Computed values

rock salt InN; DFT (LDA); mean atomic volume: 12 Å³ per atom; vs lab value: InN (P63mc): volume 15.39 Å³/atom (diffraction)
Ga4Br7 (space group R-3m); DFT (LDA); mean atomic volume: 29 Å³ per atom